Calculated properties

Nb3VFe4Sb4 in P-43m; DFT (PBEsol); volume 16.7 Å³ per atom
spinel Mg2O4Si, at p = 2.5 GPa; DFT (PBEsol) (remark: doubtful); hole mass (harmonic mean over directions) 3.089 m_e
CsCl-type AgLi; DFT (PBEsol); density 6.390 g/cm³; mean distance to the nearest neighbour 2.686 Å; lattice constant a 3.101 Å; mean distance from the Li site to its 8 nearest neighbours 2.686 Å; vs lab value: density = 5.99 g/cm³ (CsCl type), a = 3.168 Å (X-ray diffraction)
CaCl2 in Fm-3m; DFT (PBEsol); electron effective mass 0.77 electron masses
MoTi in Cmmm; DFT (r2SCAN); volume 15.8 Å³ per atom
C in R-3m; rev-vdW-DF2; volume 9.0 Å³ per atom; vs lab value: C (Fd-3m): volume = 5.67 Å³/atom (313 K, diffraction)
L12 Co3Ta in Pm-3m, -1% uniaxial deformation along [001]; DFT (r2SCAN); density of states within about 0.2 eV of the Fermi level 0.685 states/eV per atom; mean Fermi velocity 3.033 10⁵ m/s; Drude plasma energy (mean over directions) 4.433 eV; Drude plasma energy (in the basal plane) 4.465 eV; Drude plasma energy (along c) 4.369 eV; resistivity times mean free path, ρλ (mean over directions) 10.78 10⁻¹⁶ Ω m²
CsCl-type MgPd in Pm-3m; revPBE; density of states within about 0.2 eV of the Fermi level 0.446 states/eV per atom; mean Fermi velocity 7.928 10⁵ m/s; Drude plasma energy (mean over directions) 7.603 eV; resistivity times mean free path, ρλ (mean over directions) 8.120 10⁻¹⁶ Ω m²
AlAs2In2P in I-4m2; DFT (PBE); theoretical band gap 0.46 eV
C2PtRb2 in P-3m1; DFT (PBEsol); elastic constant C33 326.8 GPa; elastic constant C44 5.33 GPa; Poisson's ratio (Hill average) 0.307
magnesite (CMgO3) in R-3c, biaxially strained by +1% in the (0001) plane, cell otherwise fixed; DFT (PBEsol); mean distance to the nearest neighbour 1.459 Å; shortest distance from C to its first shell of neighbours 1.295 Å; longest distance from C to its first shell of neighbours 1.295 Å
B2 GaRu in Pm-3m, biaxial ε∥ = +2%, (110) plane; DFT (r2SCAN); volume 13.8 Å³ per atom; vs lab value: unstrained GaRu (Pm-3m): volume = 13.64 Å³/atom (diffraction)
Cl3Cs4F in Pm-3m; DFT (PBEsol) (remark: doubtful: the cell and its end members may not have kept one structure); energy of mixing from CsF and CsCl in the Fm-3m structure 56.26 meV/atom
CdMg3Te4 in P-43m; PBE+D3 (remark: doubtful: it includes the strain energy of another functional's geometry); energy of mixing from CdTe and MgTe in the F-43m structure -0.980 meV/atom
GeHf4S4Si3 in I-42m; PET-OMAD-S (machine-learned potential); bulk modulus 138 GPa
NTi, biaxial ε∥ = +1%, (110) plane; DFT (PBE); volume 9.7 Å³ per atom; vs lab value: unstrained NTi (Fm-3m): volume = 9.51 Å³/atom (diffraction)
BiLaSr in Imm2; DFT (r2SCAN); formation energy -0.82 eV per atom
AlBaGeH in P3m1; PET-OMAD-S (machine-learned potential); shear modulus (Hill average) 35.43 GPa; Young's modulus (Hill average) 84.90 GPa; elastic constant C11 114.3 GPa; elastic constant C12 31.21 GPa; elastic constant C13 23.63 GPa; elastic constant C33 59.29 GPa
cassiterite (O2Sn), biaxial ε∥ = +2.25%, (001) plane; GW (G₀W₀@PBE); theoretical band gap 2.15 eV; vs lab value: unstrained O2Sn (rutile, P42/mnm): band gap = 3.7 eV (0 K)
GaAlP2 in P-4m2; GFN1-xTB (tight binding); volume 21.9 Å³ per atom
SiTa2 in I4/mcm; LDA+SOC (remark: doubtful: it includes the strain energy of another functional's geometry); formation energy -0.58 eV per atom; vs lab value: formation enthalpy = -0.435 eV/atom (298 K)
Heusler Pd2ScSn; DFT-LDA; volume 16.6 Å³ per atom; vs lab value: volume = 17.19 Å³/atom (diffraction)
zinc-blende GeSi in F-43m, biaxial ε∥ = -1.5%, (001) plane; CHGNet 0.3.0 (machine-learned potential); energy relative to the unstrained cell 1.037 meV/atom; mean in-plane stress, positive in tension -0.518 GPa
C3Hf2Ta in P-3m1; PBE+SOC; density of states within about 0.2 eV of the Fermi level 0.236 states/eV per atom
As2GeMg in I-42d; DFT-LDA; volume 24.0 Å³ per atom
TaV in Pm-3m; LAK (remark: doubtful: it includes the strain energy of another functional's geometry); energy of mixing from V and Ta in the Im-3m structure 19.57 meV/atom
GaN, biaxial ε∥ = -1.6%, (11-20) plane; DFT (PBEsol); lowest optical phonon at the zone centre (negative if imaginary) 133.7 cm⁻¹; mean electronic relative permittivity 5.741; long-wavelength refractive index (mean over directions) 2.396; vs lab value: unstrained GaN (wurtzite, P63mc): electronic permittivity = 5.35 (high-frequency), refractive index = 2.4 (at 555 nm, 300 K)
NiAl in P4/mmm, on the lattice of NiCu; DFT (PBEsol); resistivity times mean free path, ρλ (mean over directions) 8.468 10⁻¹⁶ Ω m²; resistivity times mean free path, ρλ (in the basal plane) 11.67 10⁻¹⁶ Ω m²; resistivity times mean free path, ρλ (along c) 5.469 10⁻¹⁶ Ω m²
Te2TlY in R-3m; DFT-LDA (remark: doubtful: the gap is so narrow that the bands may be crossed or inverted); theoretical smallest direct gap 0.915 eV
PbSn3Te4 in Pm-3m; WC; energy of mixing from PbTe and SnTe in the Fm-3m structure 4.650 meV/atom
cubic CdF2, biaxial ε∥ = +1.5%, (001) plane; DFT (PBEsol) (remark: without LO-TO splitting); highest zone-center phonon 314 cm⁻¹; vs lab value: unstrained CdF2 (Fm-3m): highest zone-centre phonon = 315 cm⁻¹ (300 K, Raman scattering)
Cr3Mo in Fm-3m; DFT (PBE) (remark: doubtful: it includes the strain energy of another functional's geometry); formation energy 0.13 eV per atom